DFT results

MgGa₂SnN₄ [I-42m] / the Bethe-Salpeter equation for an X-ray absorption spectrum (on r²SCAN's bands) / σ_abs at the first N K-edge XAS peak (BSE) 2.11 Mb
La₃InTe₆ [Pnnm] / TASK / calculated TASK lowest direct band gap minus fundamental band gap 0.00 eV
double perovskite Ca₂FeMoO₆ / DFT-HSE06 / calculated Eg 0.00 eV
Pt₃In₇ [Im-3m] / DFT-r2SCAN / theoretical density 10.74 g/cm³ / energy relative to the most stable decomposition products 14 meV atom⁻¹ / cohesive energy Ec 3.92 eV atom⁻¹ / DOS at EF 0.19 per eV per atom
calcite-type GaBO3 [R-3c] / DFT-HSE06 / average volume per atom 8.6 Å3/atom [experiment: volume 8.53 Å³/atom (100 K, diffraction)]
La2CoC [Immm] / DFT-r2SCAN / total magnetic moment per atom 0.00 Bohr magnetons per atom
Li₂Si₃O₇ (lithium trisilicate) [Pbcm] / DFT-r2SCAN / E_form -2.88 eV atom⁻¹
Cu₂PSe₄ [I-42m] / G0W0 from r²SCAN / excited-electron lifetime at 2 eV from one-shot GW 6.1 fs / G0W0 electron inelastic scattering length at 2 eV 1.1 nm / G0W0 electron inelastic scattering length at 5 eV 1.2 nm / hot-hole lifetime at 2 eV (G0W0) 1.1 fs / hole IMFP at 2 eV (G0W0) 0.099 nm
Gd₂Au₃In₅ [Cmc2₁] / DFT-r2SCAN / E_form -0.60 eV atom⁻¹
CaCd₂O₃ [Cmcm] / AMSET without the carriers' screening of phonons (r²SCAN's bands fitted to HSE06's, with spin-orbit coupling) / μh (AMSET, 900 K) 2 cm2/V·s / p-type PF_max (AMSET, 900 K) 8.9 μW/(cm K²) / thermoelectric power from AMSET for 10¹⁹ holes/cm³ at 900 K 573 μV/K / p-type zT_max at 900 K for an assumed κ_lat 0.59 / μh (AMSET, 900 K, second-best axis) 0.0 cm2/V·s / 1/τ_POP (holes, pure crystal, 900 K) 707.9 per ps
rhombohedral holmium oxide fluoride, (0001) surface plane / DFT-r2SCAN (remark: 4f levels left out) / IP 6.78 eV
2H-molybdenum(IV) telluride [P6₃/mmc] / r²SCAN with independent particles and HSE06's gap / difference in optical absorption threshold between polarizations 0.24 eV / independent-particle electronic dielectric constant 15.40 / theoretical maximum solar cell efficiency for a film 500 nm thick 23.6 % / linear absorption coefficient at a wavelength of 589 nm 32.13 per μm [experiment: electronic permittivity 8.4 (2H, along c, from reflectance at 1.6 um, at liquid-nitrogen temperature)]
AgInSnS₄ [Imma] / r²SCAN+rVV10 / lattice contribution to the thermal conductivity at room temperature, maximized over direction (Boltzmann equation, r2SCAN functional) 2.59 W/(m K)
CuGa₂AsSe₂ [I-4m2], (001) surface plane / DFT-r2SCAN / E_surf 0.35 J/m2
BaLaInO₄ (barium lanthanum indate) [Pca2₁] / DFT-HSE06 / average volume per atom 16.3 Å3/atom
AgZnGaTe₃ [Cm] / DFT-HSE06 / calculated Eg 0.91 eV